DFT results

TbMn6Sn4Ge2 (space group P6/mmm, #191) / r²SCAN / volume per atom 18 Å³/atom
ScIn3S6 (space group I4_1/amd, #141) / HSE06 / volume per atom 24 Å³/atom
FeCoP (space group Pnma) / r²SCAN / volume per atom 11 Å³/atom
Zn2PbSiAs4 (space group I-4, #82) / r²SCAN / volume per atom 24 Å³/atom
Mg4ZnSe5 (space group Cmc2_1, #36) / r²SCAN / volume per atom 26 Å³/atom
BaGa(BO3)F2 (space group P6_3/m, #176) / r²SCAN / volume per atom 12 Å³/atom [experimental value: volume = 12.54 Å³/atom (diffraction)]
Sc2Au3Ga5 (space group Cmc21) / r²SCAN / volume per atom 18 Å³/atom
RuMo2Se4 (space group P-1, #2) / r²SCAN+rVV10 / volume per atom 21 Å³/atom